Simulation summary

r2SCAN+rVV10 gives KBaPS4 (Pnma) a volume of 27.4 Å³ per atom. In the lab, it shows a volume of 28.05 Å³/atom (diffraction).
r2SCAN+rVV10 gives LiSnN (P63mc) a volume of 14.9 Å³ per atom.
r²SCAN predicts that trirutile V2WO6 has a volume of 10.5 Å³ per atom. Experiment gives V2WO6 (P42/mnm) a volume of 10.55 Å³/atom (diffraction).
r²SCAN predicts that HfRuB2 (Pnma) has a volume of 11.2 Å³ per atom.
r²SCAN gives Cu3FeS4 (P3m1) a volume of 17.1 Å³ per atom.
r²SCAN predicts that Ca2Pd3Au (R-3m) has a volume of 19.4 Å³ per atom.
r²SCAN gives CsSmO2 (P6_3/mmc) a volume of 19.5 Å³ per atom. Experiment gives it a volume of 19.49 Å³/atom (diffraction).
r²SCAN predicts that TaNi2Ru (Cmcm) has a volume of 12.9 Å³ per atom.